DFT results

ordered Mg0.2Cd0.8Te (I-4) | PET-OMat-S (machine-learned potential) | volume: 36.0 Å³/atom
MgZn3S2Te2 (R3m) | PET-OMAD-S+D3(BJ) (machine-learned potential) | volume: 23.6 Å³/atom
ZnHfO3 (R-3) | OFR2 | volume: 11.4 Å³/atom
LaPtGe3 (I4mm) | DFT (PBEsol) | volume: 19.9 Å³/atom
Ti4AlN2S (P-6m2) | DFT (PBEsol) | volume: 12.4 Å³/atom
Ta2Co (I4/mcm) | BLYP | volume: 16.1 Å³/atom; vs experiment: volume = 15.49 Å³/atom (diffraction)
Zn4S3Se (I4/mmm) | PET-MAD-S 1.6 (machine-learned potential) | volume: 16.8 Å³/atom
AgCu2Al3 (P-3m1) | HSE03+SOC | volume: 14.5 Å³/atom
MoCd4 (Im-3m) | HISS | volume: 28.5 Å³/atom
TaHfMo2P4 (Amm2) | PET-OMat-S (machine-learned potential) | volume: 15.7 Å³/atom
Pb3SSe2 (C2/c) | BEEF-vdW | volume: 29.8 Å³/atom
CaAg2Ge2 (Fmmm) | GAM | volume: 22.3 Å³/atom; vs experiment: CaAg2Ge2 (I4/mmm): volume = 20.49 Å³/atom (diffraction)
Si3C (P-4m2), under biaxial strain of -0.8% in the (001) plane | Tersoff (force field) (remark: doubtful: it relaxed to a cell whose proportions differ from the given one's by over 8%) | volume: 14.1 Å³/atom
Pb3SeTe2 (Immm) | optB88-vdW | volume: 34.1 Å³/atom
Cd2SeTe (P-4m2) | r2SCAN meta-GGA | volume: 32.0 Å³/atom
PtIr2Si4 (R-3m), at 3 GPa | OFR2 | volume: 15.1 Å³/atom
ordered Mg0.2Zn0.8S0.6Se0.4 (R3m) | PBEsol+D3(BJ) | volume: 20.5 Å³/atom
Mo3Ag (P2/m) | EAM (force field) | volume: 16.4 Å³/atom
BeZnS2 (P-4m2), at 6 GPa | DFT (PBEsol) | volume: 15.6 Å³/atom
K2Ga2GeO6 (C2/m), at 9 GPa | optPBE-vdW | volume: 12.2 Å³/atom
HgTlInSnBr4 (Cm) | DFT (PBEsol) | volume: 31.1 Å³/atom
ordered La2Pt2Mg0.5Cd0.5 (C2/m) | r2SCAN+SOC | volume: 23.9 Å³/atom
gallia (Ga2O3) (Pbcn), under biaxial strain of +1% in the (100) plane | r2SCAN meta-GGA | volume: 9.5 Å³/atom; vs experiment: unstrained Ga2O3 (C2/m): volume = 10.44 Å³/atom (273 K, diffraction)
NaCa4B3N6 (Im-3m) | r2SCAN meta-GGA | volume: 13.5 Å³/atom